We ran GGA-PBEsol on wurtzite GaSb (space group P63mc) (at 1 GPa) (remark: doubtful: the gap is so narrow that the bands may be crossed or inverted) and found that its calculated minimum direct band gap is 0.109 eV. Experiment gives GaSb (P63mc) a band gap of 0.84 eV (nanostructure, monochromated valence EELS onset).
We ran GW (G0W0@PBEsol) on wurtzite AlN (space group P63mc) and found that its calculated minimum direct band gap is 5.853 eV. In the lab, it shows a band gap of 6.2 eV (2H, direct).
We ran HSE on epsilon-GaTe (space group P-6m2) and found that its calculated minimum direct band gap is 1.098 eV. In experiments on GaTe (P63/mmc), the smallest direct gap is 1.45 eV (film, optical transmission).
When ordered Cd0.5Zn0.5S (space group P-4m2) (-1.5% biaxial strain parallel to (001)) is calculated with HSE, the calculated minimum direct band gap is 2.125 eV.
We ran HSE on Pb2ZrTiO6 (space group Pmm2) (-2.4% biaxial strain parallel to (010)) and found that its calculated minimum direct band gap is 3.672 eV.
When Na6Cl5I (space group Cmmm) (biaxially strained by +1.5% in the (001) plane, cell otherwise fixed) is calculated with GGA-PBE, the calculated minimum direct band gap is 4.632 eV.
We ran GGA-PBEsol on a 2D sheet of Sn3Se5S (biaxially strained in plane by +3%) and found that its calculated minimum direct band gap is 1.135 eV.
When Sn2Ge2Se3Te (space group Pm) (+1.6% uniaxial strain along [010], other dimensions held) is calculated with rev-vdW-DF2, the calculated minimum direct band gap is 0.529 eV.
We ran PBE0 on HfTiSn3S5Se5 (space group P3m1) (-0.75% biaxial strain parallel to (0001)) and found that its calculated minimum direct band gap is 1.425 eV.
When ordered AlSe0.75S0.25 (space group P3m1) (constrained to the Ga4Se3S lattice) is calculated with rVV10, the calculated minimum direct band gap is 1.802 eV.
When CSi3O8 (space group C2/m) is calculated with WC, the calculated minimum direct band gap is 3.201 eV.
When ordered Ge0.5Si0.5O2 (space group Cmmm) (-1% biaxial strain parallel to (001)) is calculated with GW (G0W0@PBE), the calculated minimum direct band gap is 5.548 eV.